First-principles data

Formula & Space group & expt. & Method & Remark & Result \\
\hline
Heusler Co2FeGe & - & a = 5.743 Å (powder X-ray diffraction) & DFT (r2SCAN) & - & lattice constant a 5.702 Å; ρ 8.825 g/cc; mean NN distance 2.469 Å; minimum first-shell distance around Fe 2.469 Å; distance from Fe to its farthest first-shell neighbor 2.469 Å \\
Cd5MgSeTe5 & P3m1 & - & WC & doubtful: it includes the strain energy of another functional's geometry & enthalpy of formation -0.49 eV/atom \\